First-principles data

As measured, MgO (Fm-3m) has a shear modulus of 130 GPa, a Young's modulus of 332 GPa (298 K, Irtran 5), a C11 of 286 GPa (single crystal, 298 K, adiabatic), a C12 of 92 GPa (single crystal) and a C44 of 155 GPa (rocksalt (cubic periclase), single crystal, 300 K, Brillouin light scattering). When rock-salt magnesium oxide is calculated with PBE, the G_VRH is 118.0 GPa, the Hill Young's modulus EH is 280.5 GPa, the elastic tensor component C11 is 270.1 GPa, the elastic tensor component C12 is 90.01 GPa and the elastic tensor component C44 is 141.4 GPa. When tetragonal K4Li4S3Te in I4mm, No. 107 is calculated with PBEsol, the G_VRH is 16.15 GPa, the Hill Young's modulus EH is 40.15 GPa, the maximum phonon frequency at Γ (simulation cell) is 416.9 cm-1, the enthalpy of mixing ΔH_mix from the P4/nmm end members KLiTe and KLiS is 27.62 meV per atom, the ν_VRH is 0.243 and the longitudinal acoustic velocity (polycrystalline average) is 4.420 km/s. As measured, CNNbTi (alloy, Fm-3m) has a Young's modulus of 460 GPa (sound velocity). We ran MACE-MPA-0 (machine-learned potential) on tetragonal CNNbTi in P4/mmm, No. 123 and found that its G_VRH is 166.8 GPa, its Hill Young's modulus EH is 422.9 GPa, its elastic tensor component C11 is 535.6 GPa, its elastic tensor component C12 is 253.8 GPa, its elastic tensor component C13 is 160.4 GPa and its elastic tensor component C33 is 520.0 GPa. As measured, BP (F-43m) has a shear modulus of 157 GPa (polycrystal, derived from nanoindentation modulus and X-ray bulk modulus), a Young's modulus of 362 GPa (polycrystal, nanoindentation), a C11 of 315 GPa (zincblende), a C12 of 83 GPa (single crystal, picosecond interferometry at room temperature), a C44 of 190 GPa (single crystal, picosecond interferometry at room temperature) and a Poisson's ratio of 0.19. When zinc-blende boron phosphide in F-43m, No. 216 is calculated with LDA, the G_VRH is 168.2 GPa, the Hill Young's modulus EH is 382.2 GPa, the elastic tensor component C11 is 357.1 GPa, the elastic tensor component C12 is 84.19 GPa, the elastic tensor component C44 is 193.4 GPa and the ν_VRH is 0.136. When C15 LaNi2 in Fd-3m, No. 227 is calculated with PET-OMAD-S (machine-learned potential), the G_VRH is 28.06 GPa, the Hill Young's modulus EH is 77.62 GPa, the elastic tensor component C11 is 137.4 GPa, the elastic tensor component C12 is 97.17 GPa, the elastic tensor component C44 is 35.05 GPa and the ν_VRH is 0.383. In experiments on unstrained PbTiO3 (P4mm), the Young's modulus is 81 GPa (298 K). In experiments on unstrained PbTiO3 (perovskite, P4mm), the Poisson's ratio is 0.2 (ceramic, approximate). We ran PBEsol on tetragonal PTO in P4mm, No. 99 (biaxially strained by +0.75% in the (001) plane) (remark: doubtful) and found that its G_VRH is 51.98 GPa, its Hill Young's modulus EH is 131.5 GPa and its ν_VRH is 0.265. When WTiC in I-4m2 is calculated with PET-OMAD-S (machine-learned potential), the G_VRH is 89.65 GPa, the Hill Young's modulus EH is 235.1 GPa, the elastic tensor component C11 is 451.7 GPa, the elastic tensor component C12 is 145.2 GPa, the elastic tensor component C13 is 138.0 GPa and the elastic tensor component C33 is 229.2 GPa. We ran PBEsol on L12 Cu3Pt and found that its G_VRH is 62.14 GPa, its Hill Young's modulus EH is 168.7 GPa, its elastic tensor component C11 is 243.7 GPa, its elastic tensor component C12 is 173.7 GPa, its elastic tensor component C44 is 91.20 GPa and its ν_VRH is 0.357. When perovskite-type BRh3Sc is calculated with PET-OMAD-S (machine-learned potential), the G_VRH is 93.84 GPa, the Hill Young's modulus EH is 243.6 GPa, the elastic tensor component C11 is 380.7 GPa, the elastic tensor component C12 is 110.8 GPa, the elastic tensor component C44 is 73.33 GPa and the ν_VRH is 0.298. As measured, CdTe (F-43m) has a shear modulus of 14.2 GPa, a Young's modulus of 36.5 GPa and a Poisson's ratio of 0.4. As measured, CdTe (zincblende, F-43m) has a longitudinal speed of sound of 3.4 km/s (300 K) and a transverse speed of sound of 1.7 km/s (300 K). We ran PET-OMAD-S (machine-learned potential) on wurtzite cadmium telluride in P63mc, No. 186 and found that its G_VRH is 13.04 GPa, its Hill Young's modulus EH is 35.33 GPa, its total energy per atom referenced to the zinc-blende (B3) structure is 1.33 meV per atom, its ν_VRH is 0.354, its longitudinal acoustic velocity (polycrystalline average) is 3.153 km/s and its polycrystalline transverse sound velocity is 1.498 km/s. We ran PBEsol on cubic RuSiW in F-43m, No. 216 and found that its G_VRH is 85.83 GPa, its Hill Young's modulus EH is 230.2 GPa, its elastic tensor component C11 is 323.4 GPa, its elastic tensor component C12 is 201.1 GPa, its elastic tensor component C44 is 107.7 GPa and its ν_VRH is 0.341. We ran PET-OMat-S (machine-learned potential) on trigonal CHfN2Zr2 in P-3m1, No. 164 and found that its G_VRH is 148.3 GPa, its Hill Young's modulus EH is 365.9 GPa, its elastic tensor component C11 is 426.9 GPa, its elastic tensor component C12 is 128.4 GPa, its elastic tensor component C13 is 138.9 GPa and its elastic tensor component C33 is 393.5 GPa. We ran PBEsol on MgZnO2 in P3m1 and found that its G_VRH is 42.41 GPa, its Hill Young's modulus EH is 114.9 GPa, its elastic tensor component C11 is 198.4 GPa, its elastic tensor component C12 is 113.8 GPa and its elastic tensor component C13 is 99.94 GPa. We ran PBEsol on half-Heusler PtSbSc in F-43m, No. 216 and found that its G_VRH is 59.09 GPa, its Hill Young's modulus EH is 153.3 GPa, its elastic tensor component C11 is 190.4 GPa, its elastic tensor component C12 is 93.49 GPa and its elastic tensor component C44 is 67.47 GPa. In the lab, GaSb (F-43m) at ambient pressure shows a shear modulus of 34.2 GPa (isotropic average of measured elastic constants), a C11 of 89.7 GPa (302 K, ultrasonic pulse-echo), a C12 of 40.23 GPa (single crystal, 300 K), a C44 of 43.24 GPa (single crystal, 293 K, ultrasonic) and a Poisson's ratio of 0.248 (isotropic average of measured elastic constants). In the lab, GaSb (zincblende, F-43m) at ambient pressure shows a Young's modulus of 88 GPa (isotropic polycrystal average). We ran PBEsol on zinc-blende gallium antimonide in F-43m, No. 216 (under an applied pressure of 0.5 GPa) and found that its G_VRH is 31.38 GPa, its Hill Young's modulus EH is 78.94 GPa, its elastic tensor component C11 is 83.66 GPa, its elastic tensor component C12 is 39.58 GPa, its elastic tensor component C44 is 39.77 GPa and its ν_VRH is 0.258. When trigonal Pb2S2SeSn in P-3m1, No. 164 is calculated with PET-OMAD-S (machine-learned potential), the G_VRH is 25.02 GPa, the Hill Young's modulus EH is 64.91 GPa, the elastic tensor component C11 is 85.43 GPa, the elastic tensor component C12 is 29.70 GPa, the elastic tensor component C13 is 44.92 GPa and the elastic tensor component C33 is 70.02 GPa.